First-principles data

monoclinic B₆N₅P (Cm), biaxially strained by -1.2% in the (001) plane / MACE-MPA-0 (machine-learned potential) / V/N 6.8 Å³/atom
trigonal SrGaSnH (P3m1) / DFT (r2SCAN) (remark: without LO-TO splitting) / highest phonon wavenumber at q = 0 (without LO–TO splitting) 1246 1/cm
trigonal In₈Te₂Se₃S₃ (P3m1), [11̄00] axis strained by +1.6%, remaining dimensions unchanged / PBE+D3(BJ) / mean nearest-neighbour distance 2.670 Å / shortest bond length from Se to its first coordination sphere 2.671 Å / largest Se–ligand distance in the first coordination shell 2.682 Å
orthorhombic NiAgSnSb (Pmn2₁) / DFT-PBE / V/N 20.0 Å³/atom
lonsdaleite (carbon), biaxially strained by -3% in the (101̄0) plane / AIREBO (force field) / E_strain 46.96 meV atom⁻¹ / half-trace of the in-plane stress tensor (compression negative) -47.96 GPa
TaS2, sheet / DFT-PBEsol / WF 5.09 eV
cubic Ca₂TiSnO₆ (Fm3̄m) / GW (G0W0 from PBE) / computed min. direct gap 5.221 eV
T′-La2CuO4 (I4/mmm), +3.6% uniaxial strain along [110] / DFT-PBEsol / V/N 14.3 Å³/atom [expt.: unstrained La2CuO4 (Cmce): volume 13.58 Å³/atom (diffraction)]